Calculated properties

Crystal, Symmetry, Case, experiment, Functional, Result
Cs2TiO3, Cmcm, -, -, r2SCAN meta-GGA, self-trapped electron level depth 1.32 eV; self-trapping energy EST for electrons 0.41 eV; energy gain from electron self-localization on a metal or metalloid atom 0.41 eV
HfZr3O8, P1, -, -, r2SCAN meta-GGA, bulk elastic modulus 193 GPa
CoFeGe4, No. 65, (111) surface, -, r2SCAN meta-GGA, work function φ 4.30 eV
GaMo24Si7, No. 204, isolated Ga impurity, -, r2SCAN meta-GGA, dopant solution energy -0.81 eV; dopant solution energy at the solubility limit -0.02 eV; solute misfit volume ΔV 1.9 Å³; binding energy E_bind between a dopant atom and a vacancy -0.05 eV
Si3As4, No. 121, -, -, r2SCAN meta-GGA, volume per atom 21.8 Å³ per atom
Cr2F5, No. 15, -, volume = 12.85 Å³/atom (diffraction), r²SCAN+rVV10, volume per atom 12.4 Å³ per atom
Sc6GeS5, No. 12, compare: mixture, -, RPBE against the same mixture relaxed again, RPBE formation energy with respect to the mixture of competing phases 8 meV/atom
CaLi2SiSe4, No. 121, -, -, G0W0 with spin-orbit coupling, calculated energy gap 3.60 eV